{"formula": "C12H6N2O2S", "sg": "P21/c", "xc": "PET-OMAD-S+D3(BJ) (machine-learned potential)", "volume [Å³/atom]": 10.3, "measured": "volume = 10.99 Å³/atom (120 K, diffraction)"}
{"formula": "Ni2CuIn5", "sg": "Imm2", "case": "at 8 GPa", "xc": "PBEsol", "volume [Å³/atom]": 17.5}
{"formula": "KZnSbBr2Cl4", "sg": "C2", "xc": "HSE06", "volume [Å³/atom]": 31.6}
{"formula": "Zn7S3Se4", "sg": "Imm2", "case": "+1% biaxial strain in the (001) plane", "xc": "r2SCAN", "volume [Å³/atom]": 21.5}
{"formula": "Sr4Hf3O10", "sg": "I4/mmm", "case": "+1% biaxial strain in the (110) plane", "xc": "MACE-MPA-0 (machine-learned potential)", "volume [Å³/atom]": 14.9}
{"formula": "PbSn2Mg2Te5", "sg": "I4mm", "case": "+2% uniaxial strain along [110]", "xc": "MACE-MPA-0 (machine-learned potential)", "volume [Å³/atom]": 31.7}
{"formula": "scandium niobate (ScNbO4)", "sg": "I41/a", "xc": "SCAN+rVV10", "volume [Å³/atom]": 10.8}
{"formula": "C6H8N3O5Re", "sg": "P-1", "case": "at 4 GPa", "xc": "rVV10", "volume [Å³/atom]": 8.8, "measured": "C6H8N3O5Re (P-1) at ambient pressure: volume = 10.56 Å³/atom (292 K, diffraction)"}
{"formula": "Sn2Cd2SeTe3", "sg": "Cmmm", "xc": "PBEsol", "volume [Å³/atom]": 27.7}
{"formula": "Pt3AuGa4", "sg": "P4/mmm", "xc": "r2SCAN", "volume [Å³/atom]": 15.4}
{"formula": "K2TiBr6", "sg": "I4/m", "xc": "PET-OMat-S+D3(BJ) (machine-learned potential)", "volume [Å³/atom]": 30.4}
{"formula": "Pt4GeTe5", "sg": "R-3m", "xc": "r2SCAN", "volume [Å³/atom]": 22.0}
{"formula": "NiTi", "sg": "P31m", "case": "at 8 GPa", "xc": "PBEsol", "volume [Å³/atom]": 12.5, "measured": "NiTi (P21/m) at ambient pressure: volume = 13.73 Å³/atom (diffraction)"}
{"formula": "Ti2Co2SiGe", "sg": "Pm", "case": "Pm order with 42% unlike pairs", "xc": "r2SCAN", "volume [Å³/atom]": 13.2}
{"formula": "La2CoNiC", "sg": "P4/mmm", "xc": "MACE-MPA-0 (machine-learned potential)", "volume [Å³/atom]": 19.9}
{"formula": "UNi4Al", "sg": "F-43m", "xc": "HSE06", "volume [Å³/atom]": 13.1}
{"formula": "Ta2Re4W", "sg": "C2/m", "xc": "r2SCAN-L", "volume [Å³/atom]": 15.9}
{"formula": "Cs2TlCl5", "sg": "I4mm", "case": "-1.5% uniaxial strain along [110]", "xc": "r2SCAN", "volume [Å³/atom]": 36.8, "measured": "unstrained Cs2TlCl5 (Pnma): volume = 32.49 Å³/atom (diffraction)"}
{"formula": "As4Te3S3", "sg": "Cm", "xc": "r2SCAN+D3(BJ)", "volume [Å³/atom]": 25.3}
{"formula": "HfW2", "sg": "P63/mmc", "xc": "r2SCAN", "volume [Å³/atom]": 18.2, "measured": "HfW2 (Fd-3m): volume = 18.08 Å³/atom (diffraction)"}
{"formula": "HfZr4Se5Te5", "sg": "P3m1", "case": "+1.5% uniaxial strain along [1-100]", "xc": "rev-vdW-DF2", "volume [Å³/atom]": 27.8}
{"formula": "Ga3AlN3P", "sg": "R3m", "case": "-0.5% biaxial strain in the (0001) plane", "xc": "PBEsol", "volume [Å³/atom]": 13.0}
{"formula": "Ge4SSe2Te", "sg": "P2/m", "case": "at 4.5 GPa", "xc": "vdW-DF3-opt1", "volume [Å³/atom]": 21.0}
{"formula": "Ca2CoO2Cl2", "sg": "I4/mmm", "xc": "r2SCAN+rVV10", "volume [Å³/atom]": 15.8}
{"formula": "GeRhF6", "sg": "R-3", "xc": "PBEsol", "volume [Å³/atom]": 12.5}
{"formula": "wurtzite InSb", "sg": "P63mc", "xc": "HSE06", "volume [Å³/atom]": 35.0, "measured": "InSb (F-43m): volume = 33.85 Å³/atom (diffraction)"}
{"formula": "Sc2VAsO8", "sg": "Amm2", "case": "+0.75% biaxial strain in the (001) plane", "xc": "PET-OMat-S (machine-learned potential)", "volume [Å³/atom]": 13.6}
{"formula": "ScCr4C4", "sg": "I4/m", "xc": "SevenNet-0 (machine-learned potential)", "volume [Å³/atom]": 10.2}
{"formula": "PbCd3SeTe3", "sg": "Pmm2", "xc": "r2SCAN", "volume [Å³/atom]": 36.4}
{"formula": "NiAgCu6", "sg": "Pmm2", "case": "+2% biaxial strain in the (010) plane", "xc": "r2SCAN", "volume [Å³/atom]": 12.4}
{"formula": "Cs4Ag2AsBi", "sg": "Amm2", "xc": "MACE-MPA-0+D3(BJ) (machine-learned potential)", "volume [Å³/atom]": 39.1}
{"formula": "In3Al2Ga2P2As5", "sg": "Cm", "xc": "r2SCAN+D3(BJ)-ATM", "volume [Å³/atom]": 24.1}